G0W0 with spin-orbit coupling run on SrB2O4 [Pbcn] finished: calculated VBM–CBM gap = 8.2 eV
HSE06 run on Hf6Sn3SiO20 [P2/c] finished: calculated VBM–CBM gap = 5.6 eV
r2SCAN run on In4S3 [No. 12] finished: calculated VBM–CBM gap = 0.9 eV
HSE06 run on Mg6GeSe2S6 [No. 225] finished: calculated VBM–CBM gap = 1.9 eV
GW (G₀W₀@r2SCAN) run on Rb4SnO4 [No. 2], start: r²SCAN finished: calculated VBM–CBM gap = 4.7 eV
HSE06 run on ordered W0.5Mo0.5S2 [No. 59] finished: calculated VBM–CBM gap = 1.5 eV [measured: W0.5Mo0.5S2 (alloy, P63/mmc): band gap = 1.4 eV (photoluminescence at ambient conditions)]
r2SCANh run on CaBi2Te4 [No. 166] finished: calculated VBM–CBM gap = 1.6 eV
r2SCAN+rVV10 run on MoB2S4 [P63/mmc] finished: calculated VBM–CBM gap = 1.3 eV
HSE06 run on Tl2Hg2ZnS4 [No. 72] finished: calculated VBM–CBM gap = 1.6 eV
r2SCANh run on Sm8Si4O14Te5Se [No. 141] (remark: 4f levels left out) finished: calculated VBM–CBM gap = 2.7 eV
r2SCAN run on NdN [No. 225] (remark: 4f levels left out) finished: calculated VBM–CBM gap = 0.1 eV
r2SCAN+rVV10 run on defect chalcopyrite HgGa2Se4 [No. 82] finished: calculated VBM–CBM gap = 1.4 eV [measured: band gap = 1.95 eV (defect chalcopyrite, 298 K)]
HSE06 run on alpha-CuGaO2 finished: calculated VBM–CBM gap = 2.5 eV [measured: band gap = 2.55 eV (powder, optical absorption)]
HSE06 run on Ca3Mg6Ge2Si3 [P63/m] finished: calculated VBM–CBM gap = 0.5 eV
r2SCAN run on YZr2N3 [No. 139] finished: calculated VBM–CBM gap = 0.0 eV
HSE06 run on ordered RbCuSe0.5S0.5 [No. 187] finished: calculated VBM–CBM gap = 1.2 eV
HSE06 run on chalcopyrite In0.5Ga0.5P finished: calculated VBM–CBM gap = 2.0 eV [measured: In0.5Ga0.5P (alloy): band gap = 1.99 eV (13 K, direct)]
GW (G₀W₀@HSE06) run on K2MgTiSi2 [No. 115], start: HSE06 finished: calculated VBM–CBM gap = 0.8 eV
HSE06 run on RaNiO3 [No. 166] finished: calculated VBM–CBM gap = 1.6 eV
HSEsol run on Tl2Hg4AlCl9 [No. 2] finished: calculated VBM–CBM gap = 3.9 eV
r2SCAN run on ZnAlGeN3 [No. 20] finished: calculated VBM–CBM gap = 2.8 eV
HSE06 run on PbSnS2 [P21/m] finished: calculated VBM–CBM gap = 1.5 eV [measured: PbSnS2 (Pnma): optical gap = 1.05 eV]
HSE06 run on NiAs-type FeN finished: calculated VBM–CBM gap = 0.0 eV
vdW-DF-cx run on β-Hg finished: calculated VBM–CBM gap = 0.0 eV [measured: band gap = 0 eV (β, a metal, no gap)]
r2SCANh run on CaAl9Bi2Sb7Te [No. 160] finished: calculated VBM–CBM gap = 1.6 eV
evGW0 run on RuAs4 [No. 2] finished: calculated VBM–CBM gap = 0.9 eV
r2SCAN run on Lu2BeO4 [No. 62] finished: calculated VBM–CBM gap = 4.4 eV
HSEsol run on wurtzite MgS [P63mc] finished: calculated VBM–CBM gap = 4.4 eV
HSE06 run on GaGe6As [No. 121] finished: calculated VBM–CBM gap = 0.6 eV
r2SCAN+U run on RhVO4 [No. 35] finished: calculated VBM–CBM gap = 0.0 eV
HSE06 run on Fr2CsH3 [No. 63] finished: calculated VBM–CBM gap = 3.1 eV
DD-RSH-CAM with spin-orbit coupling run on BeZrN2 [No. 156] finished: calculated VBM–CBM gap = 3.1 eV